According to PBEsol, a slab cut parallel to the (11-20) plane of ZnNiIrSr (≈8-Å-thick layer) has a calculated bandgap energy of 0.0 eV.
According to PBEsol, rhombohedral Sn6SiGe7 (R3m) has a DOS within ~0.4 eV of E_F of 0.123 states/eV per atom, a VRH shear modulus G of 30.24 GPa, a Hill-averaged Young's modulus of 76.43 GPa, an elastic stiffness constant C11 of 97.43 GPa, an elastic stiffness constant C12 of 33.22 GPa and an elastic stiffness constant C13 of 29.81 GPa.
At the HSE06 level, rhombohedral Al3GaIn3N7 (R3m) shows a calculated largest energy gap near the Fermi level of 1.611 eV and a calculated energy gap between occupied and unoccupied states of 1.611 eV.
According to SevenNet-l3i5 (machine-learned potential), neutral V_Zn in cubic Zn4MoZr (F-43m) (24-atom cell, chemical potentials of the pure elements) has a formation energy of 1.2 eV.
According to LDA, the (100) surface plane of tetragonal In2AsSb (P4/nmm) (5.7 Å thick) has a calculated bandgap energy of 0.0 eV. Experiment gives InAs0.50Sb0.50 (alloy, zinc blende, F-43m) a band gap of 0.11 eV (film, 5 K, magneto-infrared transmission).
According to r2SCAN, neutral V_Te (next to 3 Cd and 3 Sn) in monoclinic SnCd4S3Te2 (Cm) (30 atoms per supercell) has a DOS within ~0.4 eV of E_F of 0.150 states/eV per atom.
According to PBEsol, the (101) surface of TaW6 (I4/mmm) (9.4 Å film) has a work function φ of 4.2 eV.
According to PBEsol+DMFT, neutral Ir_Ti in hexagonal Al3IrTi2 (P6_3/mmc) (36 atoms per supercell) has a largest paramagnetic-state d-shell local moment at long times of 0.384 μB and a max. instantaneous d moment of 1.656 μB.